We ran PBEsol+SOC on BiNaS2 (R-3m) (in the unit cell of NaDyS2) and found that its calculated electronic band gap is 1.0 eV. Experimentally, BiNaS2 (alloy, Fm-3m) has a band gap of 1.4 eV (nanostructure, optical absorption).